Experimentally, bulk SnS2 (4-layer polytype, P63mc) has a band gap of 2.22 eV (optical absorption). Within HSE06@PBE, a two-dimensional structure of 4H-SnS$_2$ (thickness of 2 layers) is found to have a computed E$_g$ of 2.22 eV.
Within PBE0@PBE, a (1 0 0)-oriented BaHfTe$_3$ surface (#62) (thickness t = 8.0 Å) is found to have a computed E$_g$ of 2.36 eV.
BaSrCa$_4$F$_{12}$ (#12) was studied in DFT (LDA), where its computed E$_g$ equals 6.98 eV.
Experiment gives SnO (P4/nmm) a band gap of 0.7 eV (indirect, optical absorption). Within DFT (LDA), α-SnO (P4/nmm) is found to have a computed E$_g$ of 0.20 eV.
Hf2ZrNb2S10 (Cm) was studied in PBE+D3(BJ), where its computed E$_g$ equals 0.00 eV.
a (1 0 0)-oriented In$_2$GaAl$_3$As$_6$ surface (#12) (thickness t = 6.8 Å) was studied in vdW-DF, where its computed E$_g$ equals 0.00 eV.
Pt$_2$GeSi (#31) was studied in vdW-DF-cx, where its computed E$_g$ equals 0.00 eV.
Within HSE06@PBE, the (010) surface of Ga2AlAs3 (Imm2) (12.1 Å film) is found to have a computed E$_g$ of 1.56 eV.